DFT results

CdCr2Te4 (cadmium chromium telluride) (space group Fd-3m) by r²SCAN -> average DOS within approximately ±0.4 eV of the Fermi level 0.098 states/eV per atom, spin polarization ratio near the Fermi energy 69.25 %, largest on-site spin moment 3.092 μ_B
Co-Ag-Cu compound CoAg2Cu (space group Ama2), +2% strain along the [010] axis, no transverse cell relaxation by PBEsol -> net magnetic moment μ 0.37 μB per atom
GeHfO8Zr2 (space group Amm2), at 4.5 GPa by r²SCAN -> calculated band gap 3.27 eV
BaCdSe2 (barium cadmium selenide) (space group R-3m), at 6 GPa by PBE -> lattice parameter a 4.298 Å, lattice parameter c 20.03 Å, crystal density 6.337 g/cm³, nearest-neighbor distance averaged over all atoms 2.925 Å, mean Cd-site bond distance (CN = 6) 2.850 Å
Pt3SSe7Sn (space group P3m1) by PBE+D3(BJ) -> lattice parameter a 3.771 Å, lattice parameter c 20.35 Å, crystal density 8.541 g/cm³, nearest-neighbor distance averaged over all atoms 2.556 Å, shortest Se–neighbor distance in the first coordination shell 2.521 Å, largest Se–ligand distance in the first coordination shell 2.711 Å
Fe-Co-Pt-Ni compound Fe3CoPt3Ni5 (space group Pmmm) by revPBE -> net magnetic moment μ 1.26 μB per atom
fct iron platinum, (001) biaxial strain, ε = +0.5% by LDA (remark: doubtful) -> average DOS within approximately ±0.2 eV of the Fermi level 0.766 states/eV per atom
Zr-V-Mo compound ZrVMo2 (space group P2/m) by SevenNet-l3i5 (machine-learned potential) -> minimum optical phonon frequency ω_min at the Γ point (imaginary modes negative) 105.6 cm^-1
Y2ScAlO6 (yttrium scandium aluminum oxide) (space group P-6m2), at 9 GPa by MS2 -> atomic volume 12.1 Å³ per atom
bismuth (Bi) (space group P4/nmm), at 4.5 GPa by LDA -> atomic volume 30.4 Å³ per atom; vs measured: Bi (R-3m) at ambient pressure: volume 35.07 Å³/atom (78 K, diffraction)
BN2Sc (space group R3m) by HSEsol+SOC -> calculated Eg^dir 3.883 eV
InGaAl2N4 (indium gallium aluminum nitride) (space group P3m1), +1% strain along the [1-100] axis, no transverse cell relaxation by PBEsol -> hole conductivity effective mass (directional harmonic mean) 0.666 mₑ, total energy per atom referenced to zero strain 1.040 meV/atom, σ (uniaxial, tension positive) 2.998 GPa
ZrAlB4 (zirconium aluminum boride) (space group Pmmm), (001) biaxial strain, ε = +2% by PBE -> largest Zr–ligand distance in the first coordination shell 2.530 Å, perpendicular strain ε⊥ along the (001) normal -0.794 %
TaNbVN3 (tantalum niobium vanadium nitride) (space group P3m1) by SevenNet-l3i5 (machine-learned potential) -> formation energy from the elements -1.03 eV per atom
N8SiZr5 (space group I-4) by PBE -> calculated band gap 1.53 eV
ScAlO3 (space group Imma) by r²SCAN -> calculated Eg^dir 3.999 eV
tetragonal hafnium dioxide, under uniaxial strain of +3% in the [100] direction by PET-OMAD-S (machine-learned potential) -> minimum optical phonon frequency ω_min at the Γ point (imaginary modes negative) -87.46 cm^-1
TaMnSi (tantalum manganese silicide) (space group Ima2) by PBE -> largest on-site spin moment 1.470 μ_B
Sc2BN3 (space group P-3m1) by LAK (remark: doubtful: it includes the strain energy of another functional's geometry) -> formation energy from the elements -0.77 eV per atom
W-Re compound WRe (space group Cmmm), (100) biaxial strain, ε = -1% by EAM (force field) -> total energy per atom referenced to zero strain 4.432 meV/atom, average of the two in-plane principal stresses (tension taken as positive) -4.862 GPa
GePbSn2 (space group Pm) by PBEsol -> average DOS within approximately ±0.4 eV of the Fermi level 0.201 states/eV per atom
chalcopyrite zinc silicon arsenide, (001) biaxial strain, ε = -1% by PBEsol -> calculated band gap 1.08 eV; vs measured: unstrained ZnSiAs2 (chalcopyrite, I-42d): band gap 1.7 eV (298 K)
YSc2In2N5 (yttrium scandium indium nitride) (space group R-3m) by PW91 (remark: doubtful: it includes the strain energy of another functional's geometry) -> formation energy from the elements -1.22 eV per atom
Ag-Au-Sn-Bi compound AgAuSn6Bi2 (space group P2) by r²SCAN -> average DOS within approximately ±0.2 eV of the Fermi level 0.381 states/eV per atom
Ge2Sn (space group P3m1), (0001) biaxial strain, ε = -0.75% by PBE -> lattice parameter a 4.233 Å, lattice parameter c 21.34 Å, crystal density 5.295 g/cm³, nearest-neighbor distance averaged over all atoms 2.591 Å, shortest Ge–neighbor distance in the first coordination shell 2.524 Å, largest Ge–ligand distance in the first coordination shell 2.702 Å
ZrPtS4 (space group P2/m), -4.5% biaxial strain in the (100) plane, other dimensions held by PBE0@PBE -> calculated Eg^dir 2.007 eV
Fe-Rh-Hg compound Fe2Rh2Hg5 (space group Fmmm) by PBE -> largest on-site spin moment 2.880 μ_B
InAl2P3 (indium aluminum phosphide) (space group Pmm2), -3.6% (010) biaxial strain, out-of-plane dimension fixed by PBE (remark: doubtful) -> static dielectric constant κ 11.0
alpha-GeSe (space group Pnma) by HSE06 -> calculated band gap 1.43 eV; vs measured: band gap 1.0 eV (single crystal, optical absorption)
C3Si2Sn (space group I-4m2), (001) biaxial strain, ε = +2.4% by LDA (remark: doubtful) -> effective mass of electrons 0.28 mₑ
Ba2ZrTiO6 (space group Amm2) by rev-vdW-DF2 (remark: doubtful) -> hole conductivity effective mass (directional harmonic mean) 1.312 mₑ
ordered Sn0.5Si0.5C (space group P6_3mc), +1.5% strain along the [11-20] axis, no transverse cell relaxation by HSE06@PBE -> calculated band gap 2.32 eV